DFT results

In the lab, CHN (I4mm) shows a = 4.63, c = 4.34 Å (phase I (tetragonal, high-temperature), diffraction). Calculations on tetragonal CHN in I4mm with HSE06+D3 yield an a of 4.425 Å, a cell parameter along the c axis of 4.251 Å, a ρ of 1.079 g/cm³, a mean nearest-neighbour (NN) spacing of 1.105 Å, a smallest first-neighbour distance of carbon of 1.083 Å and a maximum first-shell bond length around carbon of 1.149 Å.

Calculations on NaGaBi in C2/m with PBEsol (remark: doubtful) yield an a of 10.62 Å and a cell parameter along the c axis of 7.221 Å.

With r2SCAN, we obtain for BeZnSeTe in Pmm2 (-3% biaxial strain in the (010) plane) an a of 3.858 Å, a b lattice parameter of 4.087 Å, a cell parameter along the c axis of 5.515 Å, a ρ of 5.366 g/cm³, a mean nearest-neighbour (NN) spacing of 2.350 Å and a smallest first-neighbour distance of tellurium of 2.431 Å.

Calculations on ZrGaAl2 in P4/mmm with r2SCAN yield an a of 4.075 Å, a cell parameter along the c axis of 4.081 Å, a ρ of 5.266 g/cm³ and a mean nearest-neighbour (NN) spacing of 2.881 Å.

Calculations on Pb4SSeTe2 in P4/mmm with HSE06 yield an a of 4.469 Å, a cell parameter along the c axis of 12.62 Å, a ρ of 7.873 g/cm³ and a mean nearest-neighbour (NN) spacing of 3.123 Å.

Measurements on unstrained LuNi5 (P6/mmm) find a = 4.832 Å. With PBEsol, we obtain for LuNi5 in P6/mmm (+2% uniaxial strain along [0001]) an a of 4.737 Å, a cell parameter along the c axis of 3.974 Å, a ρ of 10.07 g/cm³, a mean nearest-neighbour (NN) spacing of 2.444 Å, a smallest first-neighbour distance of lutetium of 2.735 Å and a maximum first-shell bond length around lutetium of 3.092 Å.

Calculations on TiSnS2Se2 in Cm (-0.8% uniaxial strain along [010]) with r2SCAN+D3(BJ) yield an a of 13.63 Å, a b lattice parameter of 3.557 Å, a cell parameter along the c axis of 6.429 Å, a ρ of 4.691 g/cm³, a mean nearest-neighbour (NN) spacing of 2.508 Å and a smallest first-neighbour distance of tin of 2.562 Å.

Measurements on Cr2GaC (P63/mmc) find a = 2.898, c = 12.651 Å (Cr2AlC type) and a density of 6.81 g/cm³ (theoretical density from lattice parameters). With r2SCAN, we obtain for Cr2GaC MAX phase an a of 2.846 Å, a cell parameter along the c axis of 12.41 Å, a ρ of 7.084 g/cm³ and a mean nearest-neighbour (NN) spacing of 2.121 Å.

Calculations on ZrMnIr in Imma (+1.5% biaxial strain in the (001) plane) with PBEsol yield an a of 4.936 Å, a b lattice parameter of 5.385 Å, a cell parameter along the c axis of 7.090 Å, a ρ of 11.93 g/cm³, a mean nearest-neighbour (NN) spacing of 2.641 Å and a smallest first-neighbour distance of iridium of 2.545 Å.

With r2SCAN, we obtain for Pb6CdSTe6 in R3m (-1% biaxial strain in the (0001) plane) an a of 4.474 Å, a cell parameter along the c axis of 78.18 Å, a ρ of 7.915 g/cm³, a mean nearest-neighbour (NN) spacing of 3.155 Å, a smallest first-neighbour distance of cadmium of 3.068 Å and a maximum first-shell bond length around cadmium of 3.073 Å.

Calculations on TaMo6 in I4/mmm with r2SCAN yield an a of 3.167 Å, a cell parameter along the c axis of 22.25 Å, a ρ of 11.26 g/cm³, a mean nearest-neighbour (NN) spacing of 2.723 Å and a minimum distance from Mo to any other atom of 2.712 Å.

Calculations on Fe2Co3Ga in P-3m1 with PBEsol yield an a of 3.973 Å, a cell parameter along the c axis of 9.754 Å, a ρ of 8.922 g/cm³, a mean nearest-neighbour (NN) spacing of 2.414 Å, a smallest first-neighbour distance of cobalt of 2.399 Å and a maximum first-shell bond length around cobalt of 2.810 Å.

With PBEsol, we obtain for BeHgZn3Te5 in Imm2 an a of 4.279 Å, a b lattice parameter of 4.279 Å, a cell parameter along the c axis of 30.54 Å, a ρ of 6.198 g/cm³ and a mean nearest-neighbour (NN) spacing of 2.599 Å.

Experiment gives unstrained SnS2 (berndtite, P-3m1) a density of 4.5 g/cm³ (synthetic). Experiment gives unstrained SnS2 (berndtite-4H, P63mc) a = 3.65, c = 11.8 Å. Calculations on 4H-SnS2 in P63mc (+1% uniaxial strain along [11-20]) with HSE06+D3 yield an a of 3.651 Å, a cell parameter along the c axis of 12.14 Å, a ρ of 4.304 g/cm³, a mean nearest-neighbour (NN) spacing of 2.550 Å, a smallest first-neighbour distance of tin of 2.550 Å and a maximum first-shell bond length around tin of 2.566 Å.

With HSE06, we obtain for LuBiO4 in P21/c (-0.5% uniaxial strain along [001]) an a of 7.705 Å, a b lattice parameter of 5.380 Å, a cell parameter along the c axis of 7.626 Å, a ρ of 9.484 g/cm³, a mean nearest-neighbour (NN) spacing of 2.085 Å and a smallest first-neighbour distance of bismuth of 2.036 Å.

Calculations on Rh3NiAl6 in Amm2 with r2SCAN yield an a of 4.363 Å, a b lattice parameter of 4.362 Å, a cell parameter along the c axis of 14.12 Å, a ρ of 6.539 g/cm³, a mean nearest-neighbour (NN) spacing of 2.536 Å and a smallest first-neighbour distance of rhodium of 2.508 Å.

Calculations on BaAu2VSe4 in I222 (no spin) with PBEsol yield an a of 6.373 Å, a b lattice parameter of 7.911 Å, a cell parameter along the c axis of 8.206 Å, a ρ of 7.210 g/cm³ and a mean nearest-neighbour (NN) spacing of 2.486 Å.

Experimentally, La2NiSb (Pnma) has a = 8.256, b = 4.522, c = 11.955 Å (powder and single-crystal X-ray diffraction, on the paper's own axes). Calculations on La2NiSb in Pnma with r2SCAN yield an a of 8.273 Å, a b lattice parameter of 4.591 Å, a cell parameter along the c axis of 11.74 Å, a ρ of 6.825 g/cm³, a mean nearest-neighbour (NN) spacing of 2.722 Å and a smallest first-neighbour distance of lanthanum of 2.690 Å.

With r2SCAN, we obtain for La2NiAlO6 in R-3 (spins ferromagnetic) an a of 5.419 Å, a cell parameter along the c axis of 13.13 Å, a ρ of 6.855 g/cm³ and a mean nearest-neighbour (NN) spacing of 2.018 Å.

Calculations on Sr3Rh7Cu2 in R-3m (at 2.5 GPa) with r2SCAN yield an a of 5.343 Å, a cell parameter along the c axis of 25.38 Å, a ρ of 8.816 g/cm³, a mean nearest-neighbour (NN) spacing of 2.694 Å, a smallest first-neighbour distance of rhodium of 2.548 Å and a maximum first-shell bond length around rhodium of 2.692 Å.

In the lab, TmTlTe2 (R-3m) shows a = 4.43, c = 24.25 Å (α-NaFeO2 type) and a density of 7.58 g/cm³ (α-NaFeO2 type, X-ray density). With PBEsol, we obtain for TmTlTe2 in R-3m (remark: not the ground state) an a of 4.373 Å, a cell parameter along the c axis of 23.45 Å, a ρ of 8.062 g/cm³ and a mean nearest-neighbour (NN) spacing of 3.125 Å.

Calculations on SrCaCo4C4 in I422 with r2SCAN yield an a of 6.079 Å, a cell parameter along the c axis of 8.167 Å, a ρ of 4.527 g/cm³ and a mean nearest-neighbour (NN) spacing of 2.031 Å.

Calculations on Cs2PdBi2 in Cmcm with HSE06 yield an a of 7.889 Å, a b lattice parameter of 15.28 Å, a cell parameter along the c axis of 7.041 Å, a ρ of 6.185 g/cm³ and a mean nearest-neighbour (NN) spacing of 3.142 Å.

With HSE06, we obtain for CdHg2ZnTe4 in I-4 (-1.6% biaxial strain in the (001) plane) an a of 6.350 Å, a cell parameter along the c axis of 13.18 Å, a ρ of 6.810 g/cm³, a mean nearest-neighbour (NN) spacing of 2.724 Å, a smallest first-neighbour distance of cadmium of 2.824 Å and a maximum first-shell bond length around cadmium of 2.824 Å.